Calculated properties

AgEuAs in P63/mmc, neutral vacancy on the As sublattice (V(As)), 24-atom cell, from the pure elements; MACE-MPA-0 (machine-learned potential); formation energy E_f 2.45 eV
PbGeCSi in P3m1; LDA; compression modulus 92 GPa
WSiC2(11-20) slab in P3m1, 4.6 Å film; PET-OMat-S (machine-learned potential); γ_surf 1.87 J m-2
Y2O3 (yttria) in R-3c, (0001) facet, 7.6 Å film; LDA; ionization energy 4.37 eV
NbGeCSi(11-20) slab in P3m1, 5.5 Å film; PBE (remark: doubtful); D(E) averaged from about 0.2 eV below to about 0.2 eV above E_F 0.380 states/eV per atom
PtRb2C2 in P-3m1; PBE; V/N 27.1 Å^3/atom [measured: volume = 26.08 Å³/atom (diffraction)]
Al4TeSe2S in P3m1, neutral vacancy on the Se sublattice (V(Se)) (site 1 of 2), 32-atom cell, from the pure elements; PBE+D3(BJ); formation energy E_f 3.50 eV
orthorhombic platinum monogermanide(010) slab, 5.5 Å film; MACE-MPA-0 (machine-learned potential); γ_surf 1.03 J m-2
AlGa3P2As2 in R3m, neutral As-on-P antisite (As(P)) (site 2 of 2), 32-atom cell, from the pure elements; PBEsol+D3(BJ) (remark: doubtful: it includes the strain energy of another functional's geometry); formation energy E_f 0.11 eV
CoNiSi2 in P21, (001) surface, 4.5 Å film; revPBE (remark: doubtful: it includes the strain energy of another functional's geometry); γ_surf 1.36 J m-2
Sb4SSe3Te2 in P1, neutral S-on-Se antisite (S(Se)) (site 1 of 3), 30-atom cell, from the pure elements; optB88-vdW; formation energy E_f -0.11 eV
Hf2GeSiO8 in C2, Ta incorporated on the Hf sublattice (Ta(Hf)) (site 2 of 2), 1 in 4; r2SCAN; computed widest DOS gap near the Fermi level E_F 3.374 eV; computed HOMO-LUMO gap 1.354 eV
InAlO3 in R3c; SevenNet-l3i5 (machine-learned potential); second-order elastic constant C44 83.18 GPa
Si3N4 (silicon nitride), (0001) thin film, about 7 Å thick; LDA; a 7.590 Å; nearest-neighbor distance averaged over all atoms 1.673 Å; thickness t measured between outermost atomic centres 6.354 Å
In3PAsSb in P3m1; PBE (remark: doubtful: it includes the strain energy of another functional's geometry); formation energy -0.15 eV per atom
PtLaGe in I41md; PBE; a 4.303 Å; cell length c 15.11 Å; theoretical density 9.653 g/cm³; nearest-neighbor distance averaged over all atoms 2.757 Å; shortest interatomic distance 2.497 Å [measured: a = 4.266, c = 14.965 Å (tetragonal LaPtSi-type, ordered ternary variant of alpha-ThSi2, 300 K, powder XRD)]
LaLuB8 in Pmc21; PBE; D(E) averaged from about 0.4 eV below to about 0.4 eV above E_F 0.121 states/eV per atom
Al2NiCo in P4/mmm, Fe incorporated on the Co sublattice (Fe(Co)), 12.5% Fe; PBE; a 4.048 Å; cell length c 2.907 Å; average nearest-neighbor distance at the 8-coordinate dopant site 2.486 Å; atomic volume change ΔΩ/Ω_0 -0.009 %
CNH6F in R3m; HSEsol; computed direct gap E_g,dir 8.409 eV
BiInCuZr in P4/nmm; PBE; a 4.178 Å; cell length c 9.832 Å; theoretical density 9.260 g/cm³; nearest-neighbor distance averaged over all atoms 2.889 Å; shortest interatomic distance 2.788 Å
In5P3Sb2(100) slab in I-4m2, 4.3 Å film; PBEsol; ionization energy 4.78 eV
Ni4CoY in Cmmm; PBEsol; D(E) averaged from about 0.4 eV below to about 0.4 eV above E_F 1.124 states/eV per atom; spin polarization ratio near the Fermi energy -49.96 %; maximum local spin moment 1.492 μB; YNi5–YCo5 mixing energy (P6/mmm endmembers as reference) 10.16 meV/atom
B1 hafnium carbide(001) slab, 14.0 Å film; PBE; γ_surf 1.73 J m-2 [measured: HfC (phase not stated): mean surface energy = 2.13 J/m² (1723 K, multiphase equilibrium)]
HfWO5 in Pmma, Mo substituting for W, 1 in 4; PBE; computed HOMO-LUMO gap 0.000 eV